r²SCAN gives Ba₃SrZn₂Ir₂O₁₂ (Pn3̄m) a G-modulus of 64 GPa and a Young's modulus of 167 GPa.
r²SCAN predicts that SrIrO₄ (Pbcm) has a G-modulus of 66 GPa and a Young's modulus of 170 GPa.
r²SCAN predicts that YScAl₂O₆ (Pmc2₁) has a G-modulus of 125 GPa and a Young's modulus of 316 GPa.
r²SCAN predicts that AgInS2 (Fd-3m) has a G-modulus of 29 GPa and a Young's modulus of 78 GPa.
r²SCAN gives Ge (germanium) (P4₃2₁2) a G-modulus of 55 GPa and a Young's modulus of 127 GPa. As measured, Ge (Fd-3m) has a shear modulus of 54.6 GPa and a Young's modulus of 130 GPa.
r²SCAN gives BaLaFe₄As₄ (P4/mmm) a G-modulus of 37 GPa and a Young's modulus of 95 GPa.
r2SCAN+D4 predicts that W₂₆S₅₃ (P1) has a G-modulus of 33 GPa and a Young's modulus of 82 GPa.
r²SCAN predicts that Na₂BaMgI₆ (P2₁) has a G-modulus of 9 GPa and a Young's modulus of 22 GPa.
r²SCAN gives MoMnRu6 (P-6m2) a G-modulus of 150 GPa and a Young's modulus of 381 GPa.
r2SCAN+U gives Li₃Mn(CO₃)₃ (Ama2) a G-modulus of 23 GPa and a Young's modulus of 60 GPa.
GGA-PBEsol gives Mn₂GeC (P6₃/mmc) a G-modulus of 84 GPa and a Young's modulus of 222 GPa.
r²SCAN gives strontianite (SrCO3) (Pnma) a G-modulus of 33 GPa and a Young's modulus of 85 GPa. When it is measured, the shear modulus is 31 GPa (Brillouin scattering).
r²SCAN predicts that NiS₂ (nickel disulphide) (Pnnm) has a G-modulus of 65 GPa and a Young's modulus of 158 GPa.
r²SCAN predicts that MgCr₃Te₆ (P3̄1m) has a G-modulus of 28 GPa and a Young's modulus of 70 GPa.
r²SCAN gives Cs₂ScInF₆ (Fm3̄m) a G-modulus of 13 GPa and a Young's modulus of 35 GPa.
r2SCAN+U predicts that Mg₃Fe₉O₁₆ (P2) has a G-modulus of 79 GPa and a Young's modulus of 207 GPa.
r²SCAN gives CrGe (chromium monogermanide) (P2₁3) a G-modulus of 71 GPa and a Young's modulus of 161 GPa.
r²SCAN predicts that Sc₂MgFeRh₂ (P3̄m1) has a G-modulus of 46 GPa and a Young's modulus of 121 GPa.
r2SCAN+U predicts that Ni₂FeRuO₆ (R3) has a G-modulus of 89 GPa and a Young's modulus of 232 GPa.
r2SCAN+U predicts that CrTc₂O₂F₇ (C2) has a G-modulus of 43 GPa and a Young's modulus of 94 GPa.
r2SCAN+U+rVV10 predicts that CdCl2-type nickelous chloride (R3̄m) has a G-modulus of 18 GPa and a Young's modulus of 45 GPa.
r²SCAN gives Co3MoN4 (Pmn21) a G-modulus of 43 GPa and a Young's modulus of 116 GPa.
r2SCAN+U gives FeCrO3 (Pnma) a G-modulus of 62 GPa and a Young's modulus of 166 GPa.
r2SCAN+U gives NiFeHTeO₆ (P2₁) a G-modulus of 86 GPa and a Young's modulus of 215 GPa.